* NaYbS<sub>2</sub> (R-3m): vdW-DF3-opt2 spin moment of Yb 0.50 μB
* Yb-211 (BaYb<sub>2</sub>CuO<sub>5</sub>): PBE0 spin moment of Yb 0.99 μB, spin moment of Cu 0.71 μB
* zircon-type YbVO<sub>4</sub>: PBE0 spin moment of Yb 0.99 μB
* YbP (Fm-3m): r2SCAN+D4 spin moment of Yb 0.63 μB; vs experiment: ordered moment = 0.79 μB (for Yb)
* YbAgGe (P-62m): PBE+D3 spin moment of Yb 0.00 μB; vs experiment: ordered moment = 1.62 μB (for Yb, neutron diffraction)
* Sr<sub>2</sub>YbNbO<sub>6</sub> (P2<sub>1</sub>/c): PBE spin moment of Yb 0.83 μB
* rock-salt YbAs: revPBE spin moment of Yb 0.00 μB; vs experiment: ordered moment = 0.82 μB (for Yb)
* pyrochlore Yb<sub>2</sub>Ti<sub>2</sub>O<sub>7</sub>: RPBE spin moment of Yb 0.76 μB; vs experiment: ordered moment = 0.95 μB (for Yb, at 0.06 K, by neutron diffraction, on a powder)